DFT results

| compound | space group | system | method | remark | result | experiment |
|---|---|---|---|---|---|---|
| Sc2Ti2O7 | C2/m | +1.5% biaxial strain in the (010) plane, other dimensions held | DFT-PBE | doubtful | electron effective mass m* 3.38 m₀ | - |
| MgScGaO4 | R3m | +3% biaxial strain in the (0001) plane | SevenNet-l3i5 (machine-learned potential) | - | strain energy per atom 15.28 meV/atom; mean in-plane stress (negative in compression) 6.672 GPa | - |
| tetragonal AgLiCaS₂ | I4̄m2 | - | DFT-PBEsol | - | ρ_calc 3.394 g/cm^3; average distance from each atom to its closest neighbor 2.727 angstrom; cell length a 4.152 angstrom; unit-cell edge length c 12.43 angstrom; mean Ca-site bond distance (CN = 4) 2.575 angstrom | - |
| monoclinic SnTiReTe₆ | Cm | - | DFT-PBE | - | E_form -0.2 eV per atom | - |
| cubic InB₃N₄ | P4̄3m | - | GFN1-xTB (tight binding) | - | average volume per atom 8 Å³ per atom | - |
| orthorhombic TiSi | Cmmm | uniaxial strain ε = +1.5% along [001] | DFT-PBE | without LO-TO splitting | ω_max(Γ) 343 cm-1 | - |
| monoclinic SnSi₄Ge₅ | Cm | - | DFT-PBE | - | E_form 0.1 eV per atom | - |
| Sc7AlN8 | C2/m | +2.4% uniaxial strain along [100] | SevenNet-0 (machine-learned potential) | - | average volume per atom 11 Å³ per atom | - |
| monoclinic WGeSi | Cm | uniaxial strain ε = +2% along [010] | DFT (LDA) | - | N(E) within ~0.2 eV of EF 0.161 states/eV per atom | - |
| tetragonal AgGaSn | I4mm | +2% biaxial strain parallel to (001), zero out-of-plane strain | DFT (LDA) | doubtful | average electron speed at the Fermi level 10.25 10⁵ m/s | - |
| Ag2PdO2 | Immm | - | PET-MAD-S 1.6 (machine-learned potential) | - | average volume per atom 14 Å³ per atom | volume 13.56 Å³/atom (diffraction) |
| SiGe | Pmma | -2.4% uniaxial strain along [001], other dimensions held | hybrid DFT (HSE06) | - | computed minimum direct band gap 1.017 eV | - |
| trigonal WSSe | P3m1 | - | PET-OMat-S+D3(BJ) (machine-learned potential) | - | average volume per atom 19 Å³ per atom | - |
| Sn₂S₃Se | - | atomically thin sheet, ε = +6% along the shortest lattice translation, zero transverse strain | DFT (r2SCAN) | - | average distance from each atom to its closest neighbor 2.568 angstrom; out-of-plane distance between the outermost atoms 3.172 angstrom; minimum first-shell distance around Se 2.683 angstrom; longest Se bond length in the first coordination shell 2.744 angstrom | - |
| B2 MnZn | Pm-3m | -3.6% biaxial strain in the (001) plane | PET-OMat-S (machine-learned potential) | - | strain energy per atom -4.582 meV/atom; mean in-plane stress (negative in compression) 2.121 GPa | - |
| orthorhombic Ge₂BiGa₃S₈ | C222 | - | RPBE | doubtful: it includes the strain energy of another functional's geometry | E_form -0.2 eV per atom | - |
| Ge2Sb2Te5 | Cm | - | DFT (r2SCAN) | - | average volume per atom 32 Å³ per atom | - |
| NbGeSiO6 | P2 | - | DFT-PBEsol | - | E_form -2.2 eV per atom | - |
| HfZr3S8 | P1 | -2.4% uniaxial strain along [100], other dimensions held | DFT-PBEsol | - | computed minimum direct band gap 0.830 eV | - |
| rhombohedral NaInO₂ | R3̄m | - | DFT-PBE | - | lowest zone-centre optic mode frequency (negative when imaginary) -112.6 cm-1 | - |
| gamma-TiAl | - | uniaxial strain ε = -2% along [100] | DFT-PBE | - | average volume per atom 16 Å³ per atom | - |
| tetragonal Sc₃AlN₄ | P4/mmm | uniaxial strain ε = +2.4% along [110] | DFT-PBEsol | - | average volume per atom 11 Å³ per atom | - |
| rhombohedral Fe₂Co₄InAl | R3̄m | - | DFT-PBEsol | - | cell length a 4.059 angstrom; unit-cell edge length c 20.08 angstrom; ρ_calc 8.507 g/cm^3; average distance from each atom to its closest neighbor 2.409 angstrom; minimum first-shell distance around Co 2.390 angstrom; longest Co bond length in the first coordination shell 3.021 angstrom | - |
| monoclinic InAlO₃ | C2/m | - | DFT-PBE | - | average volume per atom 12 Å³ per atom | - |